At the sX-LDA level, vacancy-ordered double perovskite rubidium hexaiodotellurate (P4/mnc) shows a calculated maximum gap around the Fermi energy of 1.839 eV and a calculated ε(lowest unoccupied) − ε(highest occupied) of 1.839 eV. When Rb2TeI6 (P4/mnc) is measured, the optical gap is 1.43 eV (optical).
At the HISS level, the (112̄0) surface of ordered In₀.₂Ga₀.₂Al₀.₆Sb (R3m) (6.6 Å film) shows a calculated lowest direct band-gap energy E_dir of 0.958 eV.
According to DFT-PBEsol, Si incorporated on the Be sublattice in BeO (beryllium oxide) (P4₂/mnm) (1 in 16) has a substitution energy E_sub of 5.90 eV.
According to SOGGA, Zr12InAl3 (P4/mmm) has a density of electronic states g(E) within roughly 0.4 eV on either side of the Fermi level of 0.919 states/eV per atom.
According to DFT-r2SCAN, Ca incorporated on the Sn sublattice in Ti₂Sn (P6₃/mmc) (1 in 12) has a substitution energy E_sub of 3.67 eV.
According to r2SCAN+rVV10, the (001) surface of Pd2Al (Pnma) (15.6 Å film) has a density of electronic states g(E) within roughly 0.2 eV on either side of the Fermi level of 0.386 states/eV per atom.
At the r2SCAN+D3(BJ)-ATM level, a neutral vacancy on the P sublattice (next to 2 Ga and 2 In) in ordered In₀.₇₅Ga₀.₂₅P₀.₅As₀.₅ (P4̄m2) (32-atom cell, from the pure elements) shows a formation energy of 2.86 eV.
According to PET-OMAD-S (machine-learned potential), a neutral vacancy on the Cu sublattice in Pd₇Cu (Fm3̄m) (32-atom cell, Pd-rich) has a formation energy of 1.26 eV.
At the DFT-r2SCAN level, ordered Hf₀.₂₅Zr₀.₂₅Ti₀.₅S₂ (C2/m) shows a calculated electronic band gap of 0.61 eV.
According to DFT-r2SCAN, Na4CuAgCl6 (Cmmm) has an atomic volume of 20.9 Å³/atom.
At the DFT-HSE06 level, the (11-20) surface of ZnInF6 (R-3) (10.5 Å film) shows a calculated electronic band gap of 0.00 eV.
At the DFT-r2SCAN level, NbCoC₂ (P4/mmm) shows a transverse sound velocity v_t of the polycrystalline aggregate of 4.537 km s⁻¹ and a Debye temperature Θ_D from the average sound velocity of 699.2 K.
At the MACE-MPA-0 (machine-learned potential) level, YAuAl (Pnma) shows a ΔH_f of -0.81 eV atom⁻¹.
According to DFT-PBEsol, SrMg₂F₆ (P3̄1m) has a ΔH_f of -3.69 eV atom⁻¹.
According to DFT-PBEsol, the (0 1 0) surface of ordered GeS₀.₄Se₀.₂Te₀.₄ (Cm) (7.9 Å film) has an E_vac − E_VBM of 4.81 eV.
According to PET-OMat-S (machine-learned potential), ordered Cs₀.₂Rb₀.₈I (Immm) has a G_VRH of 4.40 GPa, a polycrystalline Young's modulus (Hill) of 11.35 GPa, a Poisson's ratio (Voigt–Reuss–Hill average) of 0.290, a polycrystalline longitudinal elastic wave velocity v_l of 2.092 km s⁻¹, a transverse sound velocity v_t of the polycrystalline aggregate of 1.138 km s⁻¹ and a Debye temperature Θ_D from the average sound velocity of 99.87 K.
At the MACE-MPA-0 (machine-learned potential) level, Te substituting for As (site 3 of 5) in In6Ga2As5Sb3 (Pm) (1 in 10) shows a substitution energy E_sub of -0.03 eV.
According to PET-MAD-S 1.6 (machine-learned potential), NbPtPd₄ (Cmmm) has an atomic volume of 15.4 Å³/atom.
At the DFT-r2SCAN level, a neutral Br vacancy (site 3 of 3) in Sr4SbBr5 (C2/m) (30-atom cell) shows a total magnetic moment per cell of 1 μB and a maximum local spin moment of 0.060 μB.
At the DFT-r2SCAN level, the (3 1 1) surface of Mn₃Pt (Pm3̄m) (5.4 Å film) (remark: doubtful) shows an electron work function of 3.90 eV.
According to AM05, Rh incorporated on the In sublattice in Ti₂InN MAX phase (1 in 8) has a density of electronic states g(E) within roughly 0.4 eV on either side of the Fermi level of 0.523 states/eV per atom.
According to r2SCAN+SOC, TaNiSi (Pnma) has an atomic volume of 13.2 Å³/atom.
According to DFT-PBEsol, a neutral vacancy on the Ni sublattice (next to 5 Si and 3 V) in VNi₂Si₃ (R3m) (24-atom cell) has a density of electronic states g(E) within roughly 0.4 eV on either side of the Fermi level of 0.531 states/eV per atom.
According to DFT-HSE06, a neutral Al-on-Hf antisite in Hf₂Cr₃Al (R3̄m) (24-atom cell) has a density of electronic states g(E) within roughly 0.4 eV on either side of the Fermi level of 0.708 states/eV per atom.